Simulation summary

## InSe [R3m], two-dimensional (2D) nanosheet, 3 layers
PBEsol+D3 results
electron affinity: 4.74 eV
expt.: InSe (layered, R3m): electron affinity = 4.45 eV (few layers)

## ordered W0.25Mo0.75Se2 [Pmm2], neutral selenium-site vacancy (V(Se)) (site 3 of 4), 24-atom cell
DFT (LDA) results
computed widest gap near the Fermi level: 0.217 eV
computed gap between filled and empty levels: 0.217 eV

## KTlBr2 [P-3m1], (11-20) surface plane, 6.8 Å film
DFT (PBE) results
remark: doubtful: it includes the strain energy of another functional's geometry
surface energy: 0.23 J/m²

## ordered Mg0.5Zn0.5O [R3m], yttrium substituting for magnesium (Y(Mg)) (site 1 of 2), 1 in 8
DFT (PBE) results
remark: doubtful: it includes the strain energy of another functional's geometry
substitution energy: -0.56 eV

## 15R-SiC, boron substituting for carbon (B(C)) (site 2 of 5), 1 in 20
MACE-MPA-0 (machine-learned potential) results
substitution energy: 1.72 eV

## PdNiAl3 [P3m1], (11-20) surface plane, 4.1 Å film
DFT (PBE) results
density of states within about 0.2 eV of the Fermi level: 0.550 states/eV per atom

## CaAl2SnO6 [R-3]
DFT (PBEsol) results
volume: 12.4 Å³ per atom

## InAlN2 [R3m], (11-20) surface, 6.6 Å film
DFT (PBEsol) results
computed band gap: 1.02 eV
expt.: Al0.5In0.5N (alloy, wurtzite, P63mc): optical gap = 2.56 eV (film, sputtered on sapphire, degenerate n-type 10^20-10^21 cm-3, Burstein-Moss shifted)

## orthorhombic IrSi, (001) surface plane, 12.6 Å film
DFT (PBEsol) results
mean distance to the nearest neighbour: 2.394 Å
distance between the film's outermost nuclei: 11.49 Å
shortest distance between two atoms: 2.371 Å

## L12 Fe3Ni, (111) surface plane, 6.0 Å film
DFT (PBEsol) results
density of states within about 0.2 eV of the Fermi level: 1.179 states/eV per atom

## WTiO4 [Cm], niobium substituting for tungsten (Nb(W)) (site 1 of 2), 25% Nb
DFT (r2SCAN) results
remark: doubtful: the cell isn't fully relaxed
density of states within about 0.4 eV of the Fermi level: 0.211 states/eV per atom

## ordered Mg0.5Zn0.5F2 [I41md]
DFT (PBEsol) results
formation energy: -2.91 eV per atom

## CsRbSnI6 [F-43m]
DFT (PBEsol) results
lattice constant a: 11.51 Å
density: 4.784 g/cm³
mean distance to the nearest neighbour: 3.136 Å
mean distance from I to its nearest neighbour: 2.869 Å

## beta-NaS
DFT (PBE) results
lattice constant a: 4.519 Å
lattice constant c: 10.31 Å
expt.: a = 4.494, c = 10.228 Å (X-ray rotation and powder photographs)

## bridgmanite (MgSiO3) [Pnma], (100) surface plane, 7.4 Å film
DFT (PBEsol) results
surface energy: 1.61 J/m²

## fluorite-type SrF2, (110) surface plane, 10.4 Å film
HSE06@PBE results
computed smallest direct gap: 7.423 eV

## HfZr2TiSi4 [Pm], manganese substituting for zirconium (Mn(Zr)) (site 1 of 2), 1 in 8
MACE-MPA-0 (machine-learned potential) results
substitution energy: 2.06 eV

## Ti2Pt2GeSi [R3m], (11-20) surface plane, 8.3 Å film
DFT (LDA) results
remark: doubtful: it includes the strain energy of another functional's geometry
surface energy: 2.32 J/m²

## Ca6Cu3Al19Sn2 [P1], close pair
AM05 results
remark: doubtful: it includes the strain energy of another functional's geometry
interaction energy of the pair (negative for attraction): 0.416 eV

## L12 YPt3 [Pm-3m], neutral Pt vacancy, 32-atom cell, Pt-rich
DFT (PBE) results
remark: doubtful: it includes the strain energy of another functional's geometry
formation energy: 1.44 eV

## Al3P2As [Imm2]
DFT (LDA) results
lattice constant a: 3.896 Å
lattice constant b: 11.69 Å
lattice constant c: 5.507 Å
density: 2.885 g/cm³
mean distance to the nearest neighbour: 2.369 Å
shortest distance between two atoms: 2.357 Å

## ScSbS3, two-dimensional (2D) nanosheet
DFT (PBEsol) results
computed widest gap near the Fermi level: 1.332 eV
computed gap between filled and empty levels: 1.332 eV

## ordered CdSe0.75Te0.25 [P3m1]
hybrid DFT (HSE06) results
computed widest gap near the Fermi level: 0.968 eV
computed gap between filled and empty levels: 0.968 eV

## ordered GeS0.5Se1.5 [P3m1], phosphorus substituting for selenium (P(Se)) (site 1 of 3), 1 in 12
PBE+D3(BJ) results
lattice constant a: 3.524 Å
lattice constant c: 11.89 Å
mean distance from the doped site to its 3 nearest neighbours: 2.429 Å
change in volume per atom: -1.073 %